Task: estimate the HSE06 result for Hf₂SiGeO₈ (I4̄m2, #119).
Answer: mass per unit volume 7.320 g/cm³, mean nearest-neighbour (NN) spacing 1.750 Å, a 6.607 Å, lattice parameter c 6.086 Å and mean Hf-site bond distance (CN = 8) 2.187 Å

Q: What does PBEsol give for LiCrTe₂ (P3̄m1, #164)?
A: The E_f is -0.48 eV atom⁻¹.

Task: estimate the r²SCAN+D3(BJ) result for C₄H₉NO₄Se (Pc, #7) (biaxial ε∥ = -0.8%, (001) plane).
Answer: a 7.062 Å, lattice parameter b 4.811 Å, lattice parameter c 12.08 Å, mass per unit volume 1.950 g/cm³, mean nearest-neighbour (NN) spacing 1.153 Å and shortest bond length from H to its first coordination sphere 1.025 Å

Task: estimate the r2SCAN result for CsInBiH (P3m1, #156) (biaxial ε∥ = -1%, (0001) plane).
Answer: median energy of optical excitations 2.674 eV, strain energy 1.322 meV per atom and average of the two in-plane principal stresses (tension taken as positive) -0.572 GPa

Task: estimate the r²SCAN+rVV10 result for Co3Ru4Cu5 (P3m1) (remark: doubtful: it includes the strain energy of another functional's geometry).
Answer: E_f 0.17 eV atom⁻¹

Task: estimate the rVV10 result for PtV₂S₆ (C2/m, #12) (+1% axial strain in the [010] direction).
Answer: average DOS within approximately ±0.2 eV of the Fermi level 0.198 states/eV per atom, strain energy 0.854 meV per atom and uniaxial stress (tension positive) 1.456 GPa

Q: What does MACE-MPA-0 (machine-learned potential) give for Ca₂In (I4/mmm, #139)?
A: The E_f is -0.34 eV atom⁻¹.

Task: estimate the rSCAN result for VSiC₂ (R3m, #160).
Answer: average DOS within approximately ±0.2 eV of the Fermi level 0.491 states/eV per atom and Fermi velocity averaged over the Fermi surface 2.647 10⁵ m/s

Task: estimate the MACE-MPA-0 (machine-learned potential) result for Zr₃Sc₃Rh₄In₆ (Amm2, #38).
Answer: atomic volume 20.1 A^3/atom

Q: What does r2SCAN give for K₂AgAuSe₂ (C2/m, #12) (remark: doubtful: the result may have an error that comes from the set-up or the analysis)?
A: The electron effective mass m* is 0.65 m_e.

As measured, ScCuO2 (R-3m) has a volume of 12.75 Å³/atom (diffraction).
Task: estimate the PBEsol result for delafossite ScCuO₂ (R3̄m, #166).
Answer: atomic volume 12.6 A^3/atom

Q: What does N12 give for Ni₆CuGe (P6̄m2, #187) (under uniaxial strain of +3% in the [11̄00] direction, other dimensions fixed)?
A: The average DOS within approximately ±0.2 eV of the Fermi level is 1.274 states/eV per atom, the spin polarisation of the electronic states near the Fermi level is -37.61 % and the largest local magnetic moment (spin contribution) is 0.209 Bohr magnetons.

Q: What does GFN1-xTB (tight binding) give for ramsdellite-type TiO₂ (+1.2% axial strain in the [001] direction)?
A: The strain energy is 0.453 meV per atom and the uniaxial stress (tension positive) is 1.251 GPa.

Q: What does AM05 give for WMoRuNi (Pmm2, #25) (-1.6% axial strain in the [010] direction)?
A: The atomic volume is 13.6 A^3/atom.

Task: estimate the PET-OMAD-S+D3(BJ) (machine-learned potential) result for C₆H₁₀BrNPbS₂ (P1̄, #2).
Answer: lowest ω_opt(Γ) (< 0 if imaginary) 27.31 cm^-1

Task: estimate the r2SCAN result for PdNi₂Ge₄ (R3̄m, #166).
Answer: a 3.808 Å, lattice parameter c 25.39 Å, mass per unit volume 8.038 g/cm³ and mean nearest-neighbour (NN) spacing 2.428 Å